DFT results

Sc2VPO8 in I-4m2; AM05; theoretical E$_g$ (direct): 2.840 eV; vs lab value: ScV0.5P0.5O4 (alloy, I41/amd): band gap 3.46 eV (295 K, diffuse reflectance)
β-AlAgO$_2$; hybrid DFT (HSE06); theoretical E$_g$ (direct): 2.609 eV; hole effective mass m$_h$* harmonically averaged over directions: 2.083 m_0
C$_{14}$H$_4$Se$_{12}$ in No. 2; HSE06+D3(BJ); theoretical E$_g$ (direct): 1.791 eV
ScLuCs$_2$Se$_4$ in No. 166; HSEsol; theoretical E$_g$ (direct): 3.051 eV; hole effective mass m$_h$* harmonically averaged over directions: 0.395 m_0
SnGeSi$_6$ in No. 82, (100)-plane biaxial strain: +2.4%; r²SCAN-L; theoretical E$_g$ (direct): 0.739 eV
PbSrF$_6$ in No. 148; DFT (PBEsol); theoretical E$_g$ (direct): 3.121 eV
AgBi3S5 in C2/m; DFT (r2SCAN); theoretical E$_g$ (direct): 0.774 eV; vs lab value: band gap 0.6 eV (polycrystal, 295 K, diffuse reflectance absorption edge)
HfLaSbO$_6$ in No. 149, (11-20)-plane biaxial strain: +1%; hybrid DFT (HSE06); theoretical E$_g$ (direct): 5.249 eV; E$_{strained}$ − E$_{unstrained}$: 1.619 meV/atom; ⟨σ$_∥$⟩ (tension positive): 2.017 GPa
Ca$_2$GeSe$_4$ in No. 11; MS1; theoretical E$_g$ (direct): 1.649 eV
Cu2HgSnTe4 in I-42m, +1.5% biaxial strain in the (100) plane; PBE0; theoretical E$_g$ (direct): 0.829 eV
AlIn$_2$P$_2$As in No. 156, +1.6% biaxial strain in (0001), no Poisson relaxation; r²SCANh; theoretical E$_g$ (direct): 1.444 eV
Sr$_2$GeS$_4$ in No. 11; hybrid DFT (HSE06); theoretical E$_g$ (direct): 3.593 eV
C$_4$H$_5$NO$_3$ in No. 19; HSE06+D3; theoretical E$_g$ (direct): 5.862 eV
wurtzite BeO in No. 186; HSE06@PBE; theoretical E$_g$ (direct): 9.507 eV; vs lab value: band gap 10.6 eV (wurtzite)
Ta$_2$BiGaO$_8$ in No. 8; DFT (r2SCAN); theoretical E$_g$ (direct): 3.173 eV
PbRb$_2$Te$_2$ in No. 72, (001)-plane biaxial strain: +1.5%; hybrid DFT (HSE06); theoretical E$_g$ (direct): 1.988 eV; hole effective mass m$_h$* harmonically averaged over directions: 1.527 m_0; E$_{strained}$ − E$_{unstrained}$: 1.648 meV/atom; ⟨σ$_∥$⟩ (tension positive): 0.370 GPa
C4F6 in R-3m; r²SCANh; theoretical E$_g$ (direct): 7.431 eV
ZrAl$_2$BaO$_6$ in No. 155; DFT (PBEsol); theoretical E$_g$ (direct): 3.130 eV
cesium rubidium calcium antimonide CsRbCa2Sb2 in P4mm, no. 99; DFT-LDA; theoretical E$_g$ (direct): 1.522 eV
AgLi$_3$Sr$_4$Te$_4$F$_4$ in No. 121, -3% [110] uniaxial strain; CAM-B3LYP; theoretical E$_g$ (direct): 6.016 eV
H$_2$CdF$_4$ in No. 12; optB88-vdW; theoretical E$_g$ (direct): 4.459 eV
YScTaNbO8 in P2, +1% uniaxial strain along [100]; r²SCAN+rVV10; theoretical E$_g$ (direct): 4.320 eV
ScLaOS$_2$ in No. 129, fixed LaScOSe$_2$ cell; TASK; theoretical E$_g$ (direct): 1.472 eV
AlSiO$_3$ in No. 162, +1.5% biaxial strain in (0001), no Poisson relaxation; r²SCAN0; theoretical E$_g$ (direct): 8.034 eV
Bi2GeN2O2 in P-3m1; hybrid DFT (HSE06); theoretical E$_g$ (direct): 1.995 eV; hole effective mass m$_h$* harmonically averaged over directions: 0.996 m_0; median optical transition energy: 5.394 eV
Sn$_2$ZrHfS$_8$ in No. 12; HSE06@PBE; theoretical E$_g$ (direct): 1.210 eV
HfPbSiO$_5$ in No. 15, +1.5% biaxial strain in (100), no Poisson relaxation; DFT (PBEsol); theoretical E$_g$ (direct): 3.574 eV
Zn$_2$HgSeTe$_2$ in No. 156; LC-ωPBE; theoretical E$_g$ (direct): 5.125 eV
TiHf$_2$SiO$_8$ in No. 10; SCAN0; theoretical E$_g$ (direct): 4.903 eV
HgMg2S2Se in P3m1; hybrid DFT (HSE06); theoretical E$_g$ (direct): 1.616 eV
cubic HfPbO$_3$; DFT-LDA; theoretical E$_g$ (direct): 2.393 eV; vs lab value: HfPbO3 (perovskite, Pbam): band gap 3.4 eV (optical measurement)
half-Heusler PtTiGe in No. 216, strained +1.2% in shear between [001] and [110]; hybrid DFT (HSE06); theoretical E$_g$ (direct): 2.546 eV; hole effective mass m$_h$* harmonically averaged over directions: 0.583 m_0; E$_{strained}$ − E$_{unstrained}$: 0.741 meV/atom; τ: 1.136 GPa